PBEsol, at 300 K with vibrations predicts that gallium niobate (P2/c) has a PBEsol volume at 300 K including vibrational effects of 10.69 Å^3/atom. Experiment gives GaNbO4 (C2) a volume of 12.59 Å³/atom (diffraction).

PBEsol, at 300 K with vibrations predicts that CrAlO₃ (R3̄) has a PBEsol volume at 300 K including vibrational effects of 9.10 Å^3/atom.

PBEsol, at 300 K with vibrations gives B2 BeCu a PBEsol volume at 300 K including vibrational effects of 9.62 Å^3/atom. Experiment gives BeCu (Pm-3m) a volume of 9.82 Å³/atom (diffraction).

PBEsol, at 300 K with vibrations predicts that HfLi₂TeO₆ (R3) has a PBEsol volume at 300 K including vibrational effects of 10.80 Å^3/atom.

PBEsol, at 300 K with vibrations predicts that CdNaRbTe₂ (I4̄m2) has a PBEsol volume at 300 K including vibrational effects of 34.70 Å^3/atom.

PBEsol, at 300 K with vibrations predicts that perovskite GaYO₃ (Pnma) has a PBEsol volume at 300 K including vibrational effects of 11.06 Å^3/atom.

PBEsol, at 300 K with vibrations gives Lu2ThS4 (P2/m) a PBEsol volume at 300 K including vibrational effects of 23.06 Å^3/atom.

PBEsol, at 300 K with vibrations predicts that chalcopyrite-type CuPN₂ has a PBEsol volume at 300 K including vibrational effects of 9.58 Å^3/atom.